First-principles data

Calculations on KAuS2 (P2/c) with HSEsol yield a calculated minimum direct band gap of 2.74 eV, a mass density of 4.09 g/cm3 and a decomposition energy ΔE_d (compound minus competing phases) of 91 meV/atom.

With DFT-HSE06, we obtain for LaReO2N2 (C2/c) a calculated minimum direct band gap of 3.02 eV, a bandgap calculated with spin–orbit coupling (SOC) of 2.83 eV, a mass density of 7.37 g/cm3 and a decomposition energy ΔE_d (compound minus competing phases) of 178 meV/atom.

Calculations on double perovskite YLiRb2Br6 with DFT-HSE06 yield a calculated minimum direct band gap of 5.31 eV.

Calculations on CuB5S4 (I-4, tetragonal) with DFT-HSE06 yield a calculated minimum direct band gap of 3.21 eV.

With DFT-HSE06, we obtain for TlLaO3 (P21/m) a calculated minimum direct band gap of 2.54 eV and a mass density of 8.28 g/cm3.

Calculations on InAc2Se4Cl (C2/m, monoclinic) with DFT-HSE06 yield a calculated minimum direct band gap of 1.37 eV.

Calculations on Tl2MgC2O6 (R-3, rhombohedral) with DFT-HSE06 yield a calculated minimum direct band gap of 4.52 eV.

Calculations on NbScRa2O6 (Cmm2, orthorhombic) with DFT-HSE06 yield a calculated minimum direct band gap of 3.89 eV.

Calculations on Sn2TlCsTe6 (P1, triclinic) with HSEsol yield a calculated minimum direct band gap of 1.60 eV, a mass density of 5.70 g/cm3 and a decomposition energy ΔE_d (compound minus competing phases) of 19 meV/atom.

Calculations on CrAgOF5 (Cm, monoclinic) with DFT-HSE06 yield a calculated minimum direct band gap of 2.34 eV.

With DFT-r2SCAN, we obtain for CeOF2 (P21/c, monoclinic) (no spin) a calculated minimum direct band gap of 1.79 eV.

Calculations on cubic SnCsBr3 (Pm-3m, cubic) with DFT-PBE yield a calculated minimum direct band gap of 0.65 eV.

With DFT-HSE06, we obtain for InTlF4 (P4/mmm, tetragonal) a calculated minimum direct band gap of 5.92 eV.

With optB86b-vdW, we obtain for Sc2YHoO6 (Amm2, orthorhombic) (remark: 4f levels left out) a calculated minimum direct band gap of 2.60 eV.

Calculations on Nb2TiO7 (C2/m, monoclinic) with DFT-r2SCAN yield a calculated minimum direct band gap of 2.08 eV.

Calculations on rock-salt AgCl (Fm-3m, cubic) with DFT-HSE06 yield a calculated minimum direct band gap of 4.43 eV and a mass density of 5.40 g/cm3. When AgCl (Fm-3m) is measured, the smallest direct gap is 5.1 eV (roughly, at an unstated temperature, from the absorption edge) and the density is 5.56 g/cm³ (cerargyrite, given as specific gravity).